GaBP₂ (space group P4̄m2, #115) was studied in DFT (PBEsol), where its ΘD (elastic) equals 618.9 K.
SnGaAlMgAs₄ (space group I4̄, #82) (P = 3 GPa) was studied in DFT (PBEsol), where its lowest q = 0 optical phonon frequency ν_opt (minus sign if imaginary) equals 57.60 1/cm.
Within DFT (PBEsol), VTaCSi (space group P3̄m1, #164) is found to have a formation energy per atom of -0.59 eV per atom.
half-Heusler PtYSb was studied in PET-OMAD-S (machine-learned potential), where its bulk modulus K equals 105 GPa.
Cd₃STe₂ (space group Imm2, #44) (biaxially strained by -3% in the (001) plane) was studied in DFT (PBEsol) (remark: without LO-TO splitting), where its top zone-centre optical mode equals 268 1/cm.
Within DFT (r2SCAN), Pt₂NaS₃ (space group R3̄m, #166) is found to have an effective mass of electrons of 0.43 m_e.
Ca₄As₂HI (space group R3̄m, #166) was studied in PBEsol+D3 (remark: without LO-TO splitting), where its top zone-centre optical mode equals 683 1/cm.
NiTaB (space group Cmcm, #63) was studied in r²SCAN+rVV10, where its density of states within about 0.2 eV of the Fermi energy equals 0.320 states/eV per atom.
Within hybrid DFT (HSE06), NbInS₄ (space group P2/c, #13) is found to have a maximum phonon frequency at Γ (simulation cell) of 412.9 1/cm.
Within hybrid DFT (HSE06), Pb3ZnSe2Te2 (space group Amm2) is found to have a calculated energy band gap of 0.99 eV.
Within DFT (r2SCAN), AlMnGe (space group Pnma, #62) is found to have a lowest q = 0 optical phonon frequency ν_opt (minus sign if imaginary) of 125.7 1/cm.
Within DFT-LDA, Ga₃AlCu₂O₈ (space group R3̄m, #166) is found to have a density of states within about 0.4 eV of the Fermi energy of 0.514 states/eV per atom, a spin polarisation in the vicinity of the Fermi level of -58.71 % and a highest spin magnetic moment among all atomic sites of 0.613 Bohr magnetons.
Within SG4, Li₂RbCsS₂ (space group P4mm, #99) is found to have a lowest q = 0 optical phonon frequency ν_opt (minus sign if imaginary) of 66.07 1/cm, an orientationally averaged electronic relative permittivity εr,∞ of 4.117, a long-wavelength refractive index n∞ averaged over polarisation directions of 2.029 and a double refraction (ne − no) of -0.051.
Within HISS, Cu₄Ni₂Y (space group I4/mmm, #139) (lattice parameters set to YNi₂Zn₄ values) is found to have a calculated energy band gap of 0.00 eV.
Y4CuAg3Sn2 (space group Cm) was studied in HISS, where its calculated energy band gap equals 0.00 eV.
In experiments on unstrained V2O5 (P21/m), the highest zone-centre phonon is 1017 cm⁻¹ (powder, Raman spectroscopy). Within PET-MAD-S 1.6+D3(BJ) (machine-learned potential), β-V₂O₅ (under uniaxial strain of +1.2% in the [100] direction) (remark: without LO-TO splitting) is found to have a top zone-centre optical mode of 1058 1/cm.